First-principles data

Crystal; Symmetry; System; Functional; Remark; Result; lab value
GaAl2Sb2As; I-4m2; -; PBEsol+D3(BJ); -; calculated direct band gap 0.395 eV; -
trigonal Pt₂Ge₃; P3̄m1, no. 164; -; PET-OMAD-S (machine-learned potential); -; volume per atom 17.5 A^3/atom; -
cubic barium fluoride; Fm3̄m, no. 225; -; GGA-PBEsol; -; volume per atom 19.5 A^3/atom; volume = 19.86 Å³/atom (diffraction)
rock-salt barium telluride; -; biaxially strained by -1% in the (001) plane; r²SCAN; doubtful; effective mass of electrons 0.38 m_0; -
trigonal AlInScN₃; P3m1, no. 156; -; GGA-PBEsol; without LO-TO splitting; highest-frequency Γ mode without LO–TO splitting 664 cm⁻¹; -
tetragonal CuRuTi₂; P4mm, no. 99; -; PET-OMat-S (machine-learned potential); -; frequency of the lowest Γ-point optical mode (negative values denote imaginary frequencies) 141.3 cm⁻¹; -
BAlP2; R3m; -; LDA; -; volume per atom 15.5 A^3/atom; -
tetragonal K₂IBr; P4/mmm, no. 123; -; RPBE; doubtful: it includes the strain energy of another functional's geometry; formation energy referenced to the Fm3̄m phases of KI and KBr 12.75 meV/atom; -
BN; F-43m; at 2 GPa; GGA-PBEsol; -; volume per atom 5.8 A^3/atom; BN (F-43m) at ambient pressure: volume = 5.91 Å³/atom (diffraction)
rhombohedral Bi; R-3m; -; r²SCAN; -; volume per atom 36.6 A^3/atom; volume = 35.39 Å³/atom (diffraction)
tetragonal InSc₂N₃; I4/mmm, no. 139; -; GGA-PBE; doubtful: it includes the strain energy of another functional's geometry; formation energy -1.12 eV/atom; -
Nb; Im-3m; at 20 GPa; LDA; -; volume per atom 15.9 A^3/atom; Nb (Im-3m) at ambient pressure: volume = 18.07 Å³/atom (diffraction)
orthorhombic nickel monoboride; Cmcm, no. 63; biaxially strained by -1.2% in the (100) plane; LDA; -; "D(E) averaged from about 0.2 eV below to about 0.2 eV above E_F 0.279 states/eV per atom; ⟨v_F⟩ 4.482 10⁵ m/s; E(ε) − E(0) 2.997 meV/atom; mean in-plane stress σ_∥ (positive = tensile) -5.399 GPa"; -
rhombohedral AlBN₂; R3m, no. 160; biaxially strained by -1.5% in the (0001) plane; GGA-PBEsol; -; K_0 281 GPa; -
rhombohedral BeK₄P₂; R3̄m, no. 166; -; PET-OMAD-S (machine-learned potential); without LO-TO splitting; highest-frequency Γ mode without LO–TO splitting 860 cm⁻¹; -
zinc-blende aluminum arsenide; F4̄3m, no. 216; biaxially strained by -0.75% in the (001) plane; GW (G0W0@PBE); -; calculated direct band gap 3.027 eV; unstrained AlAs (zincblende, F-43m): smallest direct gap = 3.03 eV (300 K, excitonic gap, photoluminescence)
Mo; Im-3m; -; GGA-PBEsol; -; volume per atom 15.4 A^3/atom; volume = 15.58 Å³/atom (diffraction)
tetragonal NbTi₂C₂N; I4mm, no. 107; -; r²SCAN; -; "D(E) averaged from about 0.2 eV below to about 0.2 eV above E_F 0.341 states/eV per atom; Voigt–Reuss–Hill shear modulus 208.0 GPa; E_Hill 502.8 GPa; elastic constant C11 566.1 GPa; elastic constant C12 172.8 GPa; elastic constant C13 135.1 GPa"; -
cubic titanium; Fm3̄m, no. 225; -; GGA-PBE; -; "D(E) averaged from about 0.2 eV below to about 0.2 eV above E_F 1.728 states/eV per atom; ⟨v_F⟩ 3.364 10⁵ m/s; Drude plasma energy ħω_p averaged over directions 5.729 eV; bulk resistivity × MFP, directional mean 5.545 10⁻¹⁶ Ω m²"; Ti (P63/mmc): plasma energy = 2.52 eV (Drude fit by eye to infrared optical constants)
MgAg2Zn; Fm-3m; -; GGA-PBEsol; -; "D(E) averaged from about 0.2 eV below to about 0.2 eV above E_F 0.259 states/eV per atom; ⟨v_F⟩ 13.42 10⁵ m/s; Voigt–Reuss–Hill shear modulus 28.14 GPa; E_Hill 76.66 GPa; elastic constant C11 103.1 GPa; elastic constant C12 87.37 GPa"; -
nickeline (nickel arsenide); -; uniaxial strain ∥ [0001]: +1.5%; WC; -; "D(E) averaged from about 0.2 eV below to about 0.2 eV above E_F 0.530 states/eV per atom; ⟨v_F⟩ 5.984 10⁵ m/s"; -
trigonal AlInP₂; P3m1, no. 156; -; GGA-PBEsol; without LO-TO splitting; highest-frequency Γ mode without LO–TO splitting 411 cm⁻¹; -
rock-salt strontium sulphide; Fm3̄m, no. 225; uniaxial strain ∥ [001]: -1%; HSE06@PBE; -; calculated direct band gap 3.959 eV; unstrained SrS (NaCl structure, Fm-3m): smallest direct gap = 4.83 eV (2 K, at X)
NaNCO; R3m; +1% biaxial strain in the (0001) plane; GGA-PBEsol; -; "elastic constant C13 19.00 GPa; elastic constant C33 85.36 GPa; elastic constant C44 1.30 GPa; E(ε) − E(0) 0.180 meV/atom; mean in-plane stress σ_∥ (positive = tensile) 0.373 GPa; ν_H 0.394"; -